First-principles data

UNi4Al in F-43m, +2% biaxial strain in the (001) plane / r2SCAN meta-GGA / volume 13 Å3/atom
Co3PdNi2 in P2/m, #10 / HSE06 hybrid DFT / volume 13 Å3/atom
C18H22Al2O4Se2 in P-1, #2, at 1 GPa / rVV10 / volume 10 Å3/atom; vs measured: C18H22Al2O4Se2 (P-1) at ambient pressure: volume = 11.39 Å³/atom (163 K, diffraction)
Ca2AuO2Cl in R-3m, +2% biaxial strain in the (0001) plane / r2SCAN meta-GGA / volume 19 Å3/atom